Computed values

Calculations on Fe3Co2Pt (P2/m) ((001) biaxial strain, ε = -0.75%) with PBE yield a cell volume per atom of 12.3 Å3/atom.
Calculations on NaAlSi (P4/nmm) (under uniaxial strain of +1.5% in the [001] direction) with r2SCAN (remark: without LO-TO splitting) yield a highest phonon wavenumber at q = 0 (without LO–TO splitting) of 413 1/cm.
Calculations on rock-salt titanium(III) nitride ((001) biaxial strain, ε = +2.25%) with GFN1-xTB (tight binding) yield an energy relative to the unstrained structure of 11.12 meV/atom and an average in-plane stress (tensile positive) of 7.886 GPa.
With r2SCAN, we obtain for ordered Hf0.5Zr0.5O2 (I41/a) ((001) biaxial strain, ε = +1%) an energy relative to the unstrained structure of 3.819 meV/atom and an average in-plane stress (tensile positive) of 5.828 GPa.
With PBE0@PBE, we obtain for gallium sesquioxide (R-3) a computed energy band gap of 4.76 eV. In the lab, Ga2O3 (C2/m) shows a band gap of 4.9 eV (bulk).
Calculations on Mg2CdCaTe4 (Cm) with PBEsol yield a compression modulus of 33 GPa.
With MACE-MPA-0 (machine-learned potential), we obtain for KCu2NbSe4 (Ama2) (-2.4% biaxial strain in the (001) plane, other dimensions held) an energy relative to the unstrained structure of 3.638 meV/atom and an average in-plane stress (tensile positive) of -0.989 GPa.
Calculations on a 2D sheet of HgSiCSe (both in-plane lattice constants changed by +6%) with PET-OMAD-S (machine-learned potential) (remark: without LO-TO splitting) yield a highest phonon wavenumber at q = 0 (without LO–TO splitting) of 784 1/cm.
Calculations on MoSSe (P-3m1) (-4.5% biaxial strain in the (0001) plane) with LDA (remark: without LO-TO splitting) yield a highest phonon wavenumber at q = 0 (without LO–TO splitting) of 461 1/cm. Experimentally, MoSSe (Janus 2H-type monolayer, P3m1) has a highest zone-centre phonon of 444 cm⁻¹ (monolayer, 10 K, Raman).
With PET-MAD-S 1.6 (machine-learned potential), we obtain for Mg3Sc (P63/mmc) an E_f of 0.25 eV per atom.
Calculations on Au3Ag3Sn2 (Pmm2) with PET-OMAD-S (machine-learned potential) yield an E_f of 0.05 eV per atom.
With RPBE, we obtain for Cu2SnMoS6 (R3) (remark: doubtful: it includes the strain energy of another functional's geometry) an E_f of -0.21 eV per atom.